Calculated properties

With SevenNet-0 (machine-learned potential), we obtain for Al10GaInN6P6 [P1] a formation energy per atom of -0.62 eV/atom.
With DFT-PBEsol, we obtain for B27 titanium monosilicide(001) surface (film 10.0 angstroms in thickness) (remark: doubtful: it includes the strain energy of another functional's geometry) a surface energy γ of 2.70 J/m².
With DFT-PBEsol, we obtain for Al3NPAs(11-20) surface [P3m1] (film 3.7 angstroms in thickness) an ionization potential (IP) of 5.59 eV.
With DFT-PBE, we obtain for Ge_Sn in SnSiO4 [P21] (1/6 substitution) (remark: doubtful: it includes the strain energy of another functional's geometry) a substitutional energy of -0.64 eV.
Calculations on delta′-niobium mononitride(10-10) surface (film 7.7 angstroms in thickness) with DFT-PBE yield a vacuum work function of 3.62 eV. Experiment gives NbN (phase not stated) a work function of 3.92 eV.
Calculations on Al4GeO8(001) surface [C2/m] (film 22.8 angstroms in thickness) with DFT-PBE yield a calculated energy band gap of 1.96 eV.
Calculations on AlInMgO4 [R3m] with MACE-MPA-0 (machine-learned potential) (remark: without LO-TO splitting) yield a highest phonon wavenumber at q = 0 (without LO–TO splitting) of 670 cm-1.
Calculations on the (010) surface of CoNiSi2 [Pmc21] (11.5 Å film) with DFT-PBEsol yield a density of states N(E) averaged over approximately EF ± 0.2 eV of 0.499 states/eV per atom.
Calculations on the (11-20) surface of B2AsSb [R3m] (5.3 Å film) with hybrid DFT (HSE06) yield a calculated energy band gap of 0.00 eV.
With DFT (r2SCAN), we obtain for Si3GeC4 [P-43m] a V/N of 10.7 Å^3/atom.
Calculations on a sheet of Ta3MoSe5S3 with DFT-PBE (remark: doubtful: it includes the strain energy of another functional's geometry) yield a mixing energy relative to isostructural Mo4Se5S3 and Ta4Se5S3 sheets of 4.732 meV per atom.
Calculations on AlBN2(11-20) surface [R3m] (film 8.5 angstroms in thickness) with PET-MAD-S 1.6+D3(BJ) (machine-learned potential) yield a surface energy γ of 1.53 J/m².
With DFT (r2SCAN), we obtain for CsCl-type AgLi(110) surface (film 9.0 angstroms in thickness) (remark: doubtful) a density of states N(E) averaged over approximately EF ± 0.2 eV of 0.305 states/eV per atom.
With DFT-PBEsol, we obtain for Mo6VTiN8 [P-3m1] a density of states N(E) averaged over approximately EF ± 0.4 eV of 0.465 states/eV per atom.
With DFT (r2SCAN), we obtain for the (11-20) surface of BeCdHgSe3 [P3m1] (8.1 Å film) a ⟨dNN⟩ of 2.407 Å, a separation of the film's two opposite outermost atomic planes of 7.084 Å and a minimum interatomic distance of 2.162 Å.
Calculations on Fe_Ni in ilmenite nickel titanium oxide (12.5% Fe-doped) with LDA+U (remark: not the ground state) yield a net magnetic moment of the simulation cell (spin only) of 18 μB and a highest spin moment of any atom of 3.342 μB.
Calculations on Sc2InN3 [Immm] with DFT (LDA) (remark: doubtful: it includes the strain energy of another functional's geometry) yield an enthalpy of mixing ΔH_mix from the Fm-3m end members ScN and InN of 47.06 meV per atom.
Calculations on Ge2SSe [P21/m] with rev-vdW-DF2 yield an orientationally averaged effective hole mass (harmonic average) of 0.476 m_0.
With DFT-PBEsol, we obtain for wurtzite aluminum nitride(11-20) surface (film 9.4 angstroms in thickness) an ionization potential (IP) of 5.90 eV. Experiment gives AlN (P63mc) an ionisation energy of 9.5 eV (air-exposed epitaxial film, unchanged after sputter and anneal, synchrotron ARUPS).
Calculations on As_N (next to 1 Hf and 5 Ti) in Ti3HfN2 [Amm2] (1/8 substitution) with DFT (r2SCAN) yield a lattice parameter along the a axis of 3.168 Å, a b of 7.089 Å, a unit cell dimension c of 7.421 Å, an average distance from the dopant site to its 6 nearest neighbors of 2.391 Å and a change in average atomic volume of 6.202 %.
With DFT-PBE, we obtain for a (11-20) slab of ZnSiN2 (zinc silicon nitride) [P3m1] (film 6.1 angstroms in thickness) a calculated energy band gap of 1.27 eV.
With DFT-PBEsol, we obtain for L12 AuAg3(111) surface (film 9.4 angstroms in thickness) (remark: doubtful) a density of states N(E) averaged over approximately EF ± 0.2 eV of 0.197 states/eV per atom.
Calculations on a (001) slab of IrSi (iridium monosilicide) [P213] (film 7.1 angstroms in thickness) with DFT-PBEsol yield a surface energy γ of 1.59 J/m².
Calculations on Ta3Si3C5 [Cm] with RPBE yield a density of states N(E) averaged over approximately EF ± 0.4 eV of 0.196 states/eV per atom.
With DFT-PBEsol, we obtain for the (100) surface of Sc2InAl2N5 [C2/m] (8.8 Å film) a ⟨dNN⟩ of 2.009 Å, a separation of the film's two opposite outermost atomic planes of 7.701 Å and a minimum interatomic distance of 1.864 Å.
Calculations on MgZn3O4 [Amm2] with DFT-PBE yield a calculated energy band gap of 1.26 eV. When Mg0.25Zn0.75O (alloy, wurtzite, P63mc) is measured, the band gap is 3.8 eV (film, 300 K, optical absorption).
With DFT-PBE, we obtain for the (11-20) surface of InAlSb2 [R3m] (9.0 Å film) an electron affinity χ of 3.76 eV.
Calculations on a (110) slab of ScTaO4 (scandium tantalate) [I41md] (film 9.5 angstroms in thickness) with DFT-PBEsol yield a calculated energy band gap of 3.71 eV.
Calculations on NiCo2(0001) surface [P-3m1] (film 12.0 angstroms in thickness) with DFT-PBEsol yield a surface energy γ of 2.72 J/m².
Calculations on NaLiNb2O6 [R3] with DFT-PBEsol yield an ω_max(Γ) of the simulation cell of 893.1 cm-1 and an enthalpy of mixing ΔH_mix from the R3c end members LiNbO3 and NaNbO3 of 16.64 meV per atom.
Calculations on Br_Se (next to 3 Bi) in a sheet of Bi3SbSe3Te3 (1/6 substitution) with DFT-PBE yield a substitutional energy of 0.00 eV.
With DFT-PBEsol, we obtain for the (100) surface of PtBi2 [I4/mmm] (6.8 Å film) a ⟨dNN⟩ of 2.777 Å, a separation of the film's two opposite outermost atomic planes of 5.044 Å and a minimum interatomic distance of 2.722 Å.